First-principles data

Crystal & Space group & Case & Theory & Result & experiment \\
\hline
tetragonal ZnV2O4 & - & under biaxial strain of +1% in the (100) plane & BEEF-vdW & density of states within about 0.4 eV of the Fermi energy 0.598 states/eV per atom; largest single-site spin moment (m_max) 1.640 Bohr magnetons & unstrained ZnV2O4 (I41/amd): ordered moment = 0.65 μB (for V, 1.8 K, neutron powder diffraction) \\
SrAsP2 & No. 2 & - & PBEsol & incompressibility 49 GPa & - \\